DFT (r2SCAN) predicts that Ba2ZrTiN4 (space group P4mm) has an elastic constant (C11) of 175 GPa, an elastic constant (C12) of 121 GPa, an elastic constant (C13) of 71.7 GPa, an elastic constant (C33) of 126 GPa, an elastic constant (C44) of 36.6 GPa and an elastic constant (C66) of 114 GPa.
DFT (r2SCAN) predicts that Sr2Al2SiO7 (space group P21) has a field gradient Vzz (Si) of -2.56 ×10²¹ V/m² and a field gradient's asymmetry (Si) of 0.13.
DFT (r2SCAN) predicts that Ni₃MnLa₂Sb₄ (space group P4̄m2) has a field gradient Vzz (La) of 1.58 ×10²¹ V/m², a field gradient's asymmetry (La) of 0.25, a quadrupole coupling size (La) of 7.88 MHz, a highest NQR line (La) of 1.68 MHz, a field gradient Vzz (Mn) of -0.95 ×10²¹ V/m² and a field gradient's asymmetry (Mn) of 0.00.
DFT (r2SCAN) gives Rh5AuIn4 (space group P4/mmm) an interband ε2 (3 eV) of 11 and an interband ε2 (5 eV) of 8.4.
r2SCAN + SOC gives RhMn₃Ti₄ (space group Pmmm) an orbital moments (spins along a, Rh) of 0.010 μB and an orbital moments (spins along b, Rh) of 0.010 μB.
hybrid DFT (HSE06) gives C₁₄H₁₁N₃O₅ (space group P1̄) a computed least direct gap of 2.92 eV and a computed band gap with spin-orbit coupling of 2.85 eV.
DFT (r2SCAN) predicts that Rh₂FeMg (space group P4/mmm) has a field gradient Vzz (Mg) of -0.02 ×10²¹ V/m², a field gradient Vzz (Fe) of -1.30 ×10²¹ V/m², a field gradient's asymmetry (Fe) of 0.00, a field gradient Vzz (Rh) of 1.09 ×10²¹ V/m² and a field gradient's asymmetry (Rh) of 0.73.
hybrid DFT (HSE06) gives olivine Fe₂SiS₄ a computed least direct gap of 2.26 eV. Experimentally, it has a band gap of 1.54 eV (direct).
DFT (r2SCAN) predicts that Pd₅La₂Si₂ (space group P4/mmm) has a width of hyperbolic range of 0.00 eV and a mean interband ε2 from 800 to 2500 nm of 26.
DFT (r2SCAN) predicts that CrFe2Pd8 (space group C2/m) has a plasma frequency of 3.55 eV, a rms Fermi velocity of 3.69 ×10⁵ m/s, a resistivity times mean free path of 18.8 ×10⁻¹⁶ Ω m², a lowest plasma frequency of 3.17 eV, a highest plasma frequency of 4.01 eV and a resistivity times mean free path along best axis of 15.4 ×10⁻¹⁶ Ω m².
DFT (r2SCAN) predicts that Ti₆CuN₄ (space group Cmcm) has a nearest neighbours (Ti–N) of 2.02 Å and a nearest neighbours (Cu–Ti) of 2.48 Å.
r2SCAN+rVV10 gives C2H6N8O4 (space group P-1) a volume of 10 Å³ per atom. In the lab, it shows a volume of 10.32 Å³/atom (150 K, diffraction).